First-principles data

Task: estimate the HSEsol+SOC result for Ta2MoCu6Al3 (space group Cmmm).
Answer: density of states within about 0.4 eV of the Fermi level 0.302 states/eV per atom and energy of mixing from TaCu2Al and MoCu2Al in the P4/mmm structure -28.24 meV/atom

Task: estimate the DFT-PBEsol result for CsMgBeF5 (space group P1).
Answer: shear modulus (Hill average) 7.01 GPa, Young's modulus (Hill average) 17.80 GPa, Poisson's ratio (Hill average) 0.270, longitudinal speed of sound in a polycrystal 2.743 km/s and transverse speed of sound in a polycrystal 1.539 km/s

Task: estimate the PET-MAD-S 1.6 (machine-learned potential) result for Fr2AgAuS2 (space group C2/m).
Answer: volume 36.1 Å³ per atom

Q: What does DFT-PBEsol give for Ta2CrIr (space group P4/mmm)?
A: The density of states within about 0.2 eV of the Fermi level is 0.688 states/eV per atom, the mean Fermi velocity is 3.878 10⁵ m/s, the shear modulus (Hill average) is 66.49 GPa, the Young's modulus (Hill average) is 184.0 GPa, the elastic constant C11 is 301.2 GPa and the elastic constant C12 is 234.8 GPa.

Task: estimate the HISS result for TaRuNiCu (space group Pmmm) (-2.4% equibiaxial strain in (001)).
Answer: calculated band gap 0.00 eV

Q: What does PBEsol+DMFT give for AlCoRhNi (space group Pmmm)?
A: The largest lasting moment of a d shell in the paramagnet is 1.048 μB, the largest instantaneous moment of a d shell is 1.660 μB and the mass enhancement of the quasiparticles is 2.299.

Q: What does vdW-DF-cx give for ordered Sc0.2Ga0.4Al0.4N (space group R3m) (-1% equibiaxial strain in (0001))?
A: The calculated smallest direct gap is 2.731 eV.

Task: estimate the r2SCAN+D3(BJ)-ATM result for ZnN6 (space group P21/c) (+1.5% uniaxial deformation along [010]).
Answer: volume 13.6 Å³ per atom

Q: What does PET-MAD-S 1.6 (machine-learned potential) give for Li2ZnSnS3Se (space group P1)?
A: The formation energy is -1.06 eV per atom.

Task: estimate the HSE12s result for YBi3O4Se2 (space group Amm2).
Answer: calculated band gap 2.14 eV

Task: estimate the DFT-r2SCAN result for Co2FeAl (space group Fm-3m) (-3% biaxial strain in the (001) plane, other dimensions held).
Answer: magnetic moment 1.25 μB per atom
As measured, unstrained Co2FeAl (L2_1, Fm-3m) has a saturation moment per atom of 1.23 μB.

Q: What does DFT-r2SCAN give for ordered Sc4ZrZn0.5Hg0.5 (space group I4/mmm) (-2% uniaxial deformation along [110])?
A: The density of states within about 0.4 eV of the Fermi level is 1.272 states/eV per atom, the energy relative to the unstrained cell is 1.864 meV/atom and the uniaxial stress, positive in tension is -1.353 GPa.

Task: estimate the PET-OMAD-S (machine-learned potential) result for MgYRh4 (space group F-43m).
Answer: formation energy -0.52 eV per atom

Task: estimate the DFT-PBEsol result for Ag2ZnPbSe4 (space group I-4).
Answer: bulk modulus 54 GPa

Task: estimate the PET-OMat-S (machine-learned potential) result for CoNi3 (space group R-3m).
Answer: elastic constant C44 82.06 GPa, Poisson's ratio (Hill average) 0.289, longitudinal speed of sound in a polycrystal 6.009 km/s, transverse speed of sound in a polycrystal 3.275 km/s and elastic Debye temperature 492.4 K

Task: estimate the DFT-HSE06 result for PdSn2 (space group Fm-3m) (+3% uniaxial deformation along [001]) (remark: doubtful: the k-mesh, or the interpolation on it, may be too coarse).
Answer: volume 22.7 Å³ per atom
Experiment gives unstrained PdSn2 (I41/acd) a volume of 21.37 Å³/atom (diffraction).

Q: What does DFT-HSE06 give for B19 WIr (+0.75% equibiaxial strain in (100))?
A: The calculated band gap is 0.00 eV.

Task: estimate the DFT-HSE06 result for Ba2PdAuP2 (space group P-6m2) (at 6 GPa).
Answer: calculated band gap 0.00 eV

Q: What does vdW-DF-C09 give for TlCuS (space group P4/nmm)?
A: The volume is 20.3 Å³ per atom.

Q: What does optB88-vdW give for Zr2SSeTe2 (space group Pm)?
A: The formation energy is -1.30 eV per atom.

Task: estimate the DFT-r2SCAN result for PtAu (space group P4/nmm).
Answer: volume 16.4 Å³ per atom

Q: What does DFT-r2SCAN give for La2ScInO6 (space group R-3) (remark: without LO-TO splitting)?
A: The highest zone-center phonon is 675 cm⁻¹.

Q: What does DFT-PBEsol give for TiTaHfAl5 (space group P4/mmm)?
A: The elastic constant C33 is 226.8 GPa, the elastic constant C44 is 99.49 GPa, the Poisson's ratio (Hill average) is 0.221, the longitudinal speed of sound in a polycrystal is 5.855 km/s, the transverse speed of sound in a polycrystal is 3.503 km/s and the elastic Debye temperature is 453.9 K.

Task: estimate the DFT-r2SCAN result for Ca3Te2Se (space group Immm).
Answer: calculated smallest direct gap 2.579 eV

Task: estimate the DFT-r2SCAN result for GaSb4As5 (space group Cm).
Answer: lowest optical phonon at the zone centre (negative if imaginary) 16.86 cm⁻¹

Task: estimate the DFT-r2SCAN result for A15 vanadium-gallium (space group Pm-3n) (+1.8% shear, axes [110] and [001]).
Answer: density of states within about 0.2 eV of the Fermi level 1.683 states/eV per atom, energy relative to the unstrained cell 0.274 meV/atom and shear stress 0.325 GPa

Q: What does MACE-MPA-0 (machine-learned potential) give for ordered ScP0.5Sb0.5 (space group P4/mmm)?
A: The formation energy is -1.07 eV per atom.

Q: What does DFT-PBEsol give for Ag2GeS2Te (space group Imm2)?
A: The volume is 24.4 Å³ per atom.

Task: estimate the GW (G0W0 from HSE06) result for LiHgBiF6 (space group P3).
Answer: calculated band gap 6.06 eV

Task: estimate the GFN1-xTB (tight binding) result for CuPt-ordered In0.5Al0.5P (space group R3m) (at 4 GPa).
Answer: volume 22.6 Å³ per atom

Task: estimate the RPA@r2SCAN result for Ir5Ru3 (space group P4/mmm).
Answer: formation energy -0.04 eV per atom

Task: estimate the PET-MAD-S 1.6 (machine-learned potential) result for zincblende magnesium selenide (-0.75% equibiaxial strain in (110)).
Answer: energy relative to the unstrained cell 0.861 meV/atom and mean in-plane stress, positive in tension -0.647 GPa